Simulation summary

[HSEsol] ferrosilite (FeSiO3) in Pbca: effective isotropic shear modulus μ = 54.9 GPa, orientation-averaged Young's modulus = 137 GPa, aggregate Poisson's ratio = 0.247, elastic stiffness coefficient c11 = 150 GPa, elastic stiffness coefficient c12 = 63.4 GPa, elastic stiffness coefficient c13 = 33.2 GPa; vs lab value: shear modulus = 52 GPa (ferrosilite, 298 K, Voigt-Reuss-Hill average), Poisson's ratio = 0.28 (295 K, Voigt-Reuss-Hill average of measured elastic constants)
[PBEsol] alpha-SrSiO3 in C2/c: ΔHf = -3.09 eV/atom; vs lab value: formation enthalpy = -1633.9 kJ/mol (298 K)
[BEEF-vdW] hexagonal YAlO3: theoretical energy band gap = 3.73 eV
[PET-MAD (a learned potential that was trained on r2SCAN), at its own relaxed structure and not DFT's] Lu5Sn3 in P63/mcm: V/N = 25.8 Å3/atom
[PBE] thortveitite-type Mn2P2O7: unit-cell parameter a = 6.721 Å, lattice parameter b = 8.633 Å, unit-cell parameter c = 4.603 Å, β = 103.28 deg; vs lab value: a = 6.62, b = 8.578, c = 4.538 Å (powder, 296 K, X-ray diffraction, on the paper's own axes)
[LDA] åkermanite (Ca2MgSi2O7): effective isotropic shear modulus μ = 39.3 GPa, orientation-averaged Young's modulus = 104 GPa, aggregate Poisson's ratio = 0.329, elastic stiffness coefficient c11 = 158 GPa, elastic stiffness coefficient c12 = 96.0 GPa, elastic stiffness coefficient c13 = 60.2 GPa; vs lab value: C11 = 175 GPa (295 K, piezoelectric resonance), C13 = 66 GPa (295 K, piezoelectric resonance)
[HSE06+D3] Rb2CuCl4 in Cmce: magnetization M = 0.14 μB per atom
[AM05] Mn2Mo3O8 in P63mc: theoretical Eg^dir = 0.70 eV
[r2SCAN-L] CoF2 in P42/mnm: unit-cell parameter a = 4.667 Å, unit-cell parameter c = 3.222 Å; vs lab value: a = 4.71, c = 3.2 Å (C4 (rutile) type)
[r2SCAN+D3] V2AlC MAX phase: bulk modulus K = 194 GPa; vs lab value: bulk modulus = 152 GPa (polycrystal, ultrasonic speeds of sound)
[r2SCAN0] apatite Ca5(PO4)3F: V/N = 12.3 Å3/atom; vs lab value: volume = 12.50 Å³/atom (diffraction)
[r2SCAN0] Ta4AlC3 in P63/mmc: effective isotropic shear modulus μ = 168 GPa, orientation-averaged Young's modulus = 416 GPa, aggregate Poisson's ratio = 0.241, elastic stiffness coefficient c11 = 525 GPa, elastic stiffness coefficient c12 = 159 GPa, elastic stiffness coefficient c13 = 138 GPa; vs lab value: shear modulus = 132 GPa, Young's modulus = 324 GPa (β, 413 MAX phase), Poisson's ratio = 0.23 (β)
[r2SCAN0] Sr3Cr2O8 in R-3m: spin magnetic moment of Cr = 0.78 μ_B
[HSE06] CaZnOS in P63mc: V/N = 17.4 Å3/atom
[HSE06] Ce3Ga3Ge2O10S3 in P-62c, at the r2SCAN geometry: theoretical Eg^dir = 3.17 eV
[PET-OMat, Reuss's bound at 300 K, on a structure that the potential relaxed and DFT didn't] epsilon-FeSi: bulk modulus K = 207 GPa; vs lab value: bulk modulus = 173 GPa (B20, ultrasonic spectroscopy)